{"compound": "TlSe-type TlInS2", "space_group": "I4/mcm", "method": "DFT-HSE06", "computed direct gap Eg^dir [eV]": 1.40, "computed Eg (with SOC) [eV]": 1.18, "observed": "TlInS2 (layered, C2/c): smallest direct gap 2.58 eV (10 K, absorption and reflection spectroscopy); TlInS2 (monoclinic layered, C2/c): band gap 2.23 eV (300 K, optical measurements)"}